We ran rev-vdW-DF2 on Mn3GeO4 (Cm) (ε_[010] = +1%, uniaxial) and found that its longest distance from Ge to its first shell of neighbours is 1.889 Å and its mean transverse strain is -0.417 %.
We ran LAK on La2BiAlO6 (P4/mmm) (remark: doubtful: it includes the strain energy of another functional's geometry) and found that its formation energy is -2.6 eV/atom.
We ran CHGNet 0.3.0 (machine-learned potential) on CoNi3Si8 (C2/m) (+2% equibiaxial strain in (100)) and found that its energy relative to the unstrained cell is 2.685 meV/atom and its mean in-plane stress, positive in tension is 1.672 GPa.
We ran DFT (PBE) on perovskite SrVO3 (collinear AFM, moments changing sign from one (001) plane to the next) (remark: doubtful) and found that its largest spin moment on one atom is 0.263 μB.
When a sheet of Mg2SiSe6S (+1.5% biaxial strain in its plane) is calculated with DFT (PBE) (remark: doubtful: the cells may differ in a second way, such as a distortion that only some of them made, so their differences needn't come from the stated change), the electron affinity is 5.2 eV.
We ran DFT (PBE) on ordered CdSn0.5Ge0.5O3 (R3) (+1% biaxial (0001) strain at constant perpendicular cell length) and found that its hole mass (harmonic mean over directions) is 2.124 m_e, its energy relative to the unstrained cell is 2.751 meV/atom and its mean in-plane stress, positive in tension is 4.022 GPa.
We ran DFT (PBEsol) on Ruddlesden–Popper Sr3V2O7 (I4/mmm) and found that its density of states within about 0.4 eV of the Fermi level is 0.302 states/eV per atom.
When ordered Cd0.25Zn0.75O (P3m1) (ε_[0001] = +3%, uniaxial) is calculated with HSE06@PBE, the calculated band gap is 1.6 eV. In the lab, Cd0.25Zn0.75O (alloy, P63mc) shows a band gap of 2.46 eV (film, near-band-edge luminescence).